formula & symmetry & system & theory & result & experiment \\
\hline
HfNbSi$_2$O$_8$ & P2, no. 3 & uniaxial strain ε = -3.6% along [100] & PET-OMAD-S (machine-learned potential) & strain energy E$_s$ 7.352 meV/atom; σ (uniaxial, tension positive) -6.136 GPa & - \\
ordered ZnS$_{0.75}$Se$_{0.25}$ & P3m1, no. 156 & - & DFT (PBEsol) & E$_f$ -0.78 eV atom⁻¹ & - \\
InGaO$_3$ & R3c, no. 161 & same cell size and shape as BiGaO$_3$ & DFT (PBE) & computed VBM–CBM gap 0.57 eV & unstrained InGaO3 (β-Ga2O3 type, C2/m): band gap = 3.3 eV (approximate) \\
ordered Sn$_{0.5}$Si$_{0.5}$O$_2$ & F$\bar{4}$3m, no. 216 & - & B3LYP & computed smallest direct gap 4.850 eV & - \\
Be$_{12}$Pt & I4/mmm, no. 139 & uniaxial strain ε = +2.25% along [001] & r2SCAN meta-GGA & N(E) within ~0.4 eV of E$_F$ 0.144 states/eV per atom; strain energy E$_s$ 4.151 meV/atom; σ (uniaxial, tension positive) 6.767 GPa & - \\
ZrAl3-type Pd3Tl & I4/mmm & - & PET-OMat-S (machine-learned potential) & E$_f$ -0.21 eV atom⁻¹ & - \\
ordered InP$_{0.5}$Sb$_{0.5}$ & P3m1, no. 156 & - & PBE+D3(BJ) & E$_f$ -0.07 eV atom⁻¹ & - \\
GeSb$_2$S$_4$ & I$\bar{4}$m2, no. 119 & - & DFT (PBE) & a 5.498 Å; lattice parameter c 10.89 Å; volumetric mass density 4.481 g/cm³; mean nearest-neighbor separation 2.719 Å; shortest bond length from S to its first coordination sphere 2.711 Å; longest S bond length in the first coordination shell 2.749 Å & - \\
NaBH8O7 & P-1 & - & PBE+D3(BJ) & mean atomic volume 8.3 Å3/atom & volume = 8.69 Å³/atom (diffraction) \\
TaMo$_2$ & Fmmm, no. 69 & (001)-plane biaxial strain: +1.5% & DFT-LDA & N(E) within ~0.2 eV of E$_F$ 0.548 states/eV per atom & - \\
ZrPtGe & F$\bar{4}$3m, no. 216 & - & DFT (PBE) & static k value 21.5 & - \\
HgSe & P3$_2$21, no. 154 & - & DFT (PBE) & computed smallest direct gap 1.220 eV & HgSe (F-43m): band gap = 0.0 eV (zero-gap material) \\